Formula  Space group  Theory  Result  measured
ZnNi$_{4}$O$_{8}$  R$\bar{3}$m, #166  r2SCAN+U  mean atoms-in-molecules (AIM) basin volume for Zn 9.4 Å3; mean atoms-in-molecules (AIM) basin volume for Ni 7.2 Å3; mean atoms-in-molecules (AIM) basin volume for O 12.3 Å3  -
VW2Mo  P4/mmm  r²SCAN  partial DOS of V 3d states at E$_{F}$ per eV and V atom 0.39; partial DOS of W 5d states at E$_{F}$ per eV and W atom 0.23; partial DOS of Mo 4d states at E$_{F}$ per eV and Mo atom 0.24  -
LaRh2In5  Immm  r²SCAN  400–700 nm absorption cross section per volume of a sphere in water in the small-particle limit 17 μm²/μm³; 700–1350 nm absorption cross section per volume of a sphere in water in the small-particle limit 5.5 μm²/μm³  -
Sc$_{4}$CS$_{2}$  Cmmm, #65  r²SCAN  N(E$_{F}$) 0.45 per eV per atom  -
Ca$_{4}$ZrN$_{4}$  P$\bar{1}$, #2  GW (G0W0 from r2SCAN)  computed minimum vertical gap between the valence and conduction bands 2.37 eV; quasi-particle pole strength at the valence band top 0.73; QP renormalization factor Z$_{CBM}$ 0.80; computed band gap including spin-orbit coupling 2.26 eV; computed spin-orbit-corrected direct band-gap energy 2.37 eV  -
CsLiLa2Te4  Cmcm  r2SCAN+rVV10  convex hull distance ΔE$_{hull}$ 1 meV atom⁻¹; E$_{coh}$ per atom 4.30 eV atom⁻¹; crystallographic density D$_{x}$ 5.15 g/cm^3; formation energy per atom including spin-orbit coupling -1.683 eV atom⁻¹  -
C$_{12}$H$_{8}$F$_{2}$N$_{2}$  P2$_{1}$/c, #14  r2SCAN+rVV10  volume 9.8 Å3/atom  volume = 9.99 Å³/atom (100 K, diffraction)
Ca$_{3}$Au$_{2}$Al$_{9}$  Immm, #71  r²SCAN  N(E$_{F}$) 0.34 per eV per atom  -
LiAsF$_{6}$·H$_{2}$O  Imma, #74  r²SCAN  volume 10.8 Å3/atom  -
TaV$_{2}$Ga$_{2}$  C2/m, #12  r²SCAN  E$_{form}$ -0.21 eV atom⁻¹  -
AgFeF$_{5}$  C2/c, #15  r2SCAN+U  magnetic moment 0.57 Bohr magnetons per atom  -
Li$_{2}$SmErSe$_{4}$  P2/m, #10  r²SCAN  m$_{h}$* (⊥ bc plane) 0.35 m₀; effective hole mass along the crystallographic c axis 1.9 m₀; hole effective mass along [010] 1.9 m₀  -